Computed values

Q: What does r2SCAN+rVV10 shifted to the HSE06 gap give for ordered Rb₁.₅Na₀.₅CeTe₃ (space group C2/m, No. 12)?
A: The long-wavelength index of refraction is 2.63, the high-frequency dielectric constant ε∞ is 6.93, the n at 589 nm is 2.65, the long-wavelength Δn is 0.303, the refractive-index anisotropy at 589 nm is 0.082 and the threshold energy for direct absorption of 1 per micrometer is 1.56 eV.

Task: estimate the r²SCAN result for Cu2FeAl (space group P4/mmm).
Answer: ⟨V_Bader⟩(Cu) 13.7 Å³, ⟨V_Bader⟩(Fe) 13.8 Å³ and ⟨V_Bader⟩(Al) 7.1 Å³

Q: What does r²SCAN give for AlCu₄ScTiZn (space group P4/mmm, No. 123)?
A: The product of resistivity and electron mean free path along the least favourable axis is 15.8 ×10⁻¹⁶ Ω m².

Task: estimate the r²SCAN result for Au₇CaPd₅ (space group Imm2, No. 44).
Answer: average interband contribution to Im(ε) in the 800–2500 nm range 37

Q: What does r²SCAN give for BiNaS₄Si (space group P2₁/c, No. 14)?
A: The ⟨V_Bader⟩(Na) is 10.7 Å³, the ⟨V_Bader⟩(Bi) is 22.6 Å³, the ⟨V_Bader⟩(Si) is 5.5 Å³ and the ⟨V_Bader⟩(S) is 32.9 Å³.

Q: What does r2SCAN+rVV10 shifted to the HSE06 gap give for CrSCl (chromium sulfide chloride) (space group R3m, No. 160)?
A: The long-wavelength index of refraction is 2.37, the high-frequency dielectric constant ε∞ is 5.62, the n at 589 nm is 2.51, the long-wavelength Δn is 0.281, the refractive-index anisotropy at 589 nm is 0.343 and the Abbe no. is 12.

Task: estimate the r²SCAN result for Ga₂TiZn (space group P4/mmm, No. 123).
Answer: absorptive part of the interband relative permittivity at 0.5 eV 11, absorptive part of the interband relative permittivity at 0.75 eV 12, absorptive part of the interband relative permittivity at 1 eV 13, absorptive part of the interband relative permittivity at 1.25 eV 14, absorptive part of the interband relative permittivity at 1.5 eV 16 and absorptive part of the interband relative permittivity at 2 eV 22

Task: estimate the r2SCAN+U result for Co₂F₁₁Li₆O (space group P1, No. 1).
Answer: electron effective mass for density of states calculations 6.8 m0, CB effective density of states at 300 K 4.4e+20 cm^-3, spacing of the two lowest conduction bands in the spin channel of the CBM 0.65 eV, energy distance to the bottom of the conduction band of opposite spin 0.53 eV, hole mass 39 m0 and hole density-of-states effective mass 12 m0

Q: What does r2SCAN+U give for RbCeTa2O7 (space group P4/mmm)?
A: The electron effective mass for density of states calculations is 1.3 m0, the CB effective density of states at 300 K is 3.5e+19 cm^-3, the spacing of the two lowest conduction bands in the spin channel of the CBM is 0.18 eV, the hole density-of-states effective mass is 33 m0, the Nv at 300 K is 4.7e+21 cm^-3 and the VB1–VB2 splitting in the spin channel of the VBM is 1.55 eV.

Task: estimate the r²SCAN result for W5SiB2 (space group I4/mcm).
Answer: B–B nearest-neighbor distance 2.15 Å, W–B nearest-neighbor distance 2.34 Å and W–Si nearest-neighbor distance 2.57 Å

Q: What does HSE give for Na3Fe2SnO6 (space group C2)?
A: The largest magnitude of the magnetisation integrated over one Fe-centred atomic sphere is 4.05 Bohr magnetons and the largest magnitude of the magnetisation integrated over one O-centred atomic sphere is 0.14 Bohr magnetons.

Task: estimate the r²SCAN result for AlLa₃S₇V (space group P6₃, No. 173).
Answer: magnitude of CQ(Al) 1.10 MHz, Al NQR frequency ν_NQR (highest line) 0.331 MHz, electric field gradient (EFG) Vzz at vanadium nuclei -0.62 ×10²¹ V/m², ηQ(V) 0.00, magnitude of CQ(V) 0.780 MHz and V NQR frequency ν_NQR (highest line) 0.167 MHz

Q: What does r2SCAN+rVV10 give for AgTe₂Tl (space group P4/nmm, No. 129)?
A: The V/N is 29 Å³/atom.
Experimentally, AgTe2Tl (I-4m2) has a volume of 29.23 Å³/atom (diffraction).

Q: What does r²SCAN give for AlIrSc₄Zn₂ (space group R-3m, No. 166)?
A: The bulk elastic modulus is 100 GPa.

Q: What does r²SCAN give for Au₂MgO₄Pt (space group P2/m, No. 10)?
A: The ⟨V_Bader⟩(Mg) is 4.6 Å³, the ⟨V_Bader⟩(Pt) is 12.7 Å³, the ⟨V_Bader⟩(Au) is 20.0 Å³ and the ⟨V_Bader⟩(O) is 11.2 Å³.

Task: estimate the r²SCAN result for GaPrPt (space group Pnma, No. 62).
Answer: density of states at the Fermi energy 0.54 per eV per atom

Q: What does r²SCAN give for VMnRh4Ga2 (space group P4/mmm)?
A: The number of 3d electrons per vanadium atom in filled states is 3.7, the band center ε_3d − EF of occupied V states is -2.39 eV, the number of 3d electrons per manganese atom in filled states is 5.5, the band center ε_3d − EF of occupied Mn states is -2.91 eV, the number of 4d electrons per rhodium atom in filled states is 8.4 and the band center ε_4d − EF of occupied Rh states is -3.13 eV.

Q: What does r2SCAN+rVV10 give for Rb2Tl2CdBr6 (space group C2/m)?
A: The ⟨q_Bader⟩(Rb) is 0.84 e, the ⟨q_Bader⟩(Tl) is 0.67 e, the ⟨q_Bader⟩(Cd) is 1.09 e and the ⟨q_Bader⟩(Br) is -0.69 e.

Task: estimate the r²SCAN result for GaHfZr₂ (space group P4/mmm, No. 123).
Answer: formation enthalpy -0.3 eV atom⁻¹

Q: What does r²SCAN give for AgH₆IrNa₂ (space group P-3m1, No. 164)?
A: The electric field gradient (EFG) Vzz at sodium nuclei is 1.35 ×10²¹ V/m², the ηQ(Na) is 0.00, the magnitude of CQ(Na) is 3.40 MHz, the Na NQR frequency ν_NQR (highest line) is 1.70 MHz, the electric field gradient (EFG) Vzz at silver nuclei is -22.2 ×10²¹ V/m² and the ηQ(Ag) is 0.00.

Q: What does r²SCAN give for PuRhGa (space group P-62m)?
A: The density of states at the Fermi energy is 1.06 per eV per atom.

Task: estimate the r2SCAN+rVV10 shifted to the HSE06 gap result for As₃Cd₃CsMg (space group Pmm2, No. 25).
Answer: refractive index n along [100] at λ = 589 nm 3.82, refractive index nb at 589 nm 3.71 and refractive index nc at 589 nm 3.65

Q: What does r2SCAN+U give for SnTaV2O8 (space group Cmmm)?
A: The elastic shear modulus is 114 GPa, the elastic modulus is 295 GPa, the Poisson's ratio ν is 0.29, the crystal density is 6.66 g/cm3, the bulk modulus B is 232 GPa and the universal anisotropy is 1.2.

Task: estimate the r2SCAN+rVV10 result for Cs₂I₅In (space group I4mm, No. 107).
Answer: formation enthalpy -1.2 eV atom⁻¹